| Crystal | Space group | Case | Method | Remark | Volume [Å³ per atom] | measured |
|---|---|---|---|---|---|---|
| ScNaZr2O6 | I-42m | - | GGA-PBEsol | - | 12.5 | - |
| PbHgS2 | R-3m | - | PET-OMAD-S (machine-learned potential) | - | 22.8 | - |
| ZrTiNbN3 | Imm2 | - | GGA-PBE | - | 10.9 | - |
| Ge2BiGaTe5 | P3m1 | (0001) in-plane biaxial strain of -4.5% | rev-vdW-DF2 | - | 27.4 | - |
| TaWN2 | P3m1 | under uniaxial strain of -1% in the [0001] direction | PET-OMat-S (machine-learned potential) | - | 12.5 | - |
| Li2H6SeSO10 | P1 | (010) in-plane biaxial strain of +0.8% | r2SCAN+D3(BJ)-ATM | doubtful: this method may have relaxed the cell to another structure than the given one | 9.5 | - |
| vacancy-ordered double perovskite rubidium hexabromostannate | - | (001) in-plane biaxial strain of -1.5% | r²SCAN | - | 34.0 | - |
| face-centered cubic gold | - | - | optB88-vdW | - | 18.0 | volume = 16.96 Å³/atom (diffraction) |
| RuIrAgCu | P3m1 | - | GGA-PBE | - | 14.6 | - |
| zirconium diphosphide | Pnma | under uniaxial strain of +2% in the [010] direction | MACE-MPA-0 (machine-learned potential) | - | 16.4 | unstrained ZrP2 (Pnma): volume = 16.69 Å³/atom (diffraction) |
| zircon-type yttrium orthovanadate | - | - | PET-OMAD-S (machine-learned potential) | - | 13.1 | volume = 13.28 Å³/atom (diffraction) |
| ordered Ga0.5Al0.5P | R3m | (11-20) in-plane biaxial strain of -1.5% | PET-MAD-S 1.6 (machine-learned potential) | - | 20.0 | - |